Simulation summary

## delafossite AgAlO₂ (space group R3̄m)
DFT-r2SCAN results
volume per atom: 11.0 A^3/atom
expt.: AgAlO2 (P63/mmc): volume 11.09 Å³/atom (diffraction)

## scandium aluminum nitride (ScAl₅N₆) (space group P3m1), neutral aluminum vacancy (site 4 of 5), 48-atom cell, μ_i = μ_i(pure element)
r2SCAN+rVV10 results
formation energy E_f: 9.19 eV

## SrMg2InSn (space group I4mm), (100) surface, 11.7 Å film
r2SCAN+SOC results
remark: doubtful: the k-mesh, or the interpolation on it, may be too coarse
workfunction: 3.62 eV

## titanium aluminum nitride (Ti₂AlN) (space group R3m)
DFT-r2SCAN results
mean density of states in a window of roughly ±0.4 eV centred on E_F: 0.430 states/eV per atom

## Gd₅Se₂O₁₀Br₃ (space group C2/m), indium atom occupying a selenium lattice site, 1-in-4 replacement
PET-OMat-S (machine-learned potential) results
energy of substitution: -0.14 eV

## Ti-Ta-Ir compound TiTaIr₂ (space group P4/mmm), (110) facet, 4.1 Å thick
DFT-HSE06 results
mean density of states in a window of roughly ±0.2 eV centred on E_F: 0.810 states/eV per atom

## Pb₃GeTe₁₂ (space group I4/mmm)
DFT-r2SCAN results
mass per unit volume: 7.065 g/cm^3
average nearest-neighbor distance: 3.157 Å
a-axis lattice constant: 9.053 Å
c-axis length: 12.76 Å
average distance between Pb and its 6 nearest neighbours: 3.231 Å
average distance between Ge and its 6 nearest neighbours: 3.099 Å

## ordered Si₀.₅Ge₀.₁₈₇₅Sn₀.₃₁₂₅ (space group P1), boron atom occupying a silicon lattice site (site 5 of 8), 1-in-16 replacement
r2SCAN+rVV10+SOC results
remark: doubtful: it includes the strain energy of another functional's geometry
energy of substitution: 0.73 eV

## Ir-Cu-Al compound IrCu₂Al₄ (space group Cmmm), neutral copper on the aluminum site (12-fold site), 28-atom supercell
DFT-r2SCAN results
mean density of states in a window of roughly ±0.4 eV centred on E_F: 0.236 states/eV per atom

## Tl₂MnCl₂Br₄ (space group I4/mmm)
DFT-HSE06 results
a-axis lattice constant: 7.343 Å
c-axis length: 10.05 Å
mass per unit volume: 5.232 g/cm^3
average nearest-neighbor distance: 2.651 Å
min. internuclear distance: 2.260 Å

## ordered Ba₀.₇₅Sr₀.₂₅ (112̄0) surface (space group P6̄m2), 8.6 Å thick
DFT-HSE06 results
remark: doubtful: it includes the strain energy of another functional's geometry
surface energy σ: 0.31 J/m^2

## cesium rubidium silver phosphide (Cs₃RbAg₂P₂) (space group Pm), neutral phosphorus vacancy (9-fold site), 32-atom cell, μ_i = μ_i(pure element)
BLYP results
remark: doubtful: it includes the strain energy of another functional's geometry
formation energy E_f: 2.54 eV

## ordered In₀.₆₂₅Ga₀.₃₇₅Te (space group I4/mmm), neutral indium vacancy (site 1 of 2), 32-atom supercell
DFT (LDA) results
mean density of states in a window of roughly ±0.4 eV centred on E_F: 0.399 states/eV per atom

## barium hafnium arsenide (BaHfAs₂) (space group P6₃/mmc), (112̄0) facet, 8.0 Å thick
DFT-r2SCAN results
average nearest-neighbor distance: 2.759 Å
geometric slab thickness excluding atomic radii: 6.750 Å
min. internuclear distance: 2.560 Å

## InGa4PAs4 (space group Imm2), (100) surface, 8.1 Å film
DFT-HSE06 results
IP: 5.31 eV

## Sn₄Si₄CGe₇ (space group P1)
BEEF-vdW results
calculated energy gap between occupied and unoccupied states: 0.000 eV